compound	space group	case	method	remark	result	observed
ordered MoS0.5Se0.25Te1.25	P3m1	-	rev-vdW-DF2	without LO-TO splitting	highest-frequency Γ mode without LO–TO splitting 385 cm⁻¹	-
Nb4N5	I4/m	-	DFT (PBE)	-	density 7.203 g/cm3; mean nearest-neighbor separation 2.117 Å; unit-cell parameter a 6.886 Å; cell length c 4.294 Å; average of the 6 shortest interatomic distances from the Nb site 2.167 Å	a = 6.853, c = 4.27 Å (powder)
ordered GaAs0.2Sb0.8	Imm2	uniaxial [100] strain of +0.75%	MACE-MPA-0 (machine-learned potential)	-	cell volume per atom 28.7 Å³/atom	-
FeZnO2	C2/m	on the lattice of FeNiO2	revPBE	-	magnetic moment per atom 0.00 μB/atom	-
Mg2Pb	Fm-3m	+2% uniaxial strain along [110]	EAM (force field)	without LO-TO splitting	highest-frequency Γ mode without LO–TO splitting 164 cm⁻¹	-
ordered Mg0.25Cd0.25Zn0.5O	P3m1	-1.5% isotropic strain within the (0001) plane	MACE-MPA-0 (machine-learned potential)	-	strain energy 3.017 meV atom⁻¹; half-trace of the in-plane stress tensor (compression negative) -2.464 GPa	-
CaTiO3	R3m	-	MACE-MPA-0 (machine-learned potential)	doubtful: the cell is unstable against strain in DFT	elastic constant C11 260.4 GPa; elastic constant C12 105.6 GPa; elastic constant C13 69.36 GPa; elastic constant C33 191.0 GPa; elastic constant C44 -600.3 GPa	-
1T-SnSe2	P-3m1	-3% uniaxial strain along [1-100]	SevenNet-0+D3(BJ) (machine-learned potential)	-	strain energy 4.217 meV atom⁻¹; uniaxial normal stress (compression negative) -1.620 GPa	-